| formula | symmetry | measured | functional | cell volume per atom [Å3/atom] |
|---|---|---|---|---|
| thiospinel Co2MnS4 | - | - | PBE | 15.7 |
| As2Au3Cs3 | R-3m | - | r2SCAN | 33.9 |
| MgMnPt | Pnma | - | r2SCAN | 16.1 |
| Al3CuRh4 | Im-3m | - | r2SCAN | 13.0 |
| NaPdPt | Imma | - | r2SCAN | 17.6 |
| cesium telluride (Cs2Te) | Fm-3m | - | PBE | 60.8 |
| As4Mo2Ti3 | C2/m | - | r2SCAN | 17.6 |
| F5Ga2H2N | C2 | - | r²SCAN+rVV10 | 9.6 |
| B6Gd2Sc | P6/mmm | - | PBE | 11.6 |
| Hf2NiTe4 | Cm | - | r²SCAN+rVV10 | 28.4 |
| Ca3HgTl | I4mm | - | PBEsol | 29.5 |
| CsCuF4 | P-62m | - | HSE06 | 17.2 |
| Mo3GaC | Pm-3m | - | r2SCAN | 14.0 |
| MgSeO3 | Pnma | - | r2SCAN | 11.4 |
| Sc2NiB2 | Immm | - | r2SCAN | 12.2 |
| LaO6TeV | P-421m | - | r²SCAN+rVV10 | 14.1 |
| rhodium vanadate (RhVO4) | C2/m | - | r2SCAN | 10.2 |
| AsBa2I | R-3m | - | HSE06 | 42.3 |
| KCuNb2S4 | R3m | - | r2SCAN | 18.2 |
| Li4Br3Cl | R-3m | - | r²SCANh | 19.6 |
| lithium carbonate (Li2CO3) | Cmc21 | Li2CO3 (C2/c): volume 9.88 Å³/atom (diffraction) | HSE06 | 9.5 |
| barium carbonate (BaCO3) | P63/m | BaCO3 (Pnma): volume 15.23 Å³/atom (diffraction) | r²SCAN+rVV10 | 16.0 |
| B2TcV | I41md | - | r2SCAN | 9.3 |
| Ba2ZrO3(O2) | Cm | - | HSE06 | 16.9 |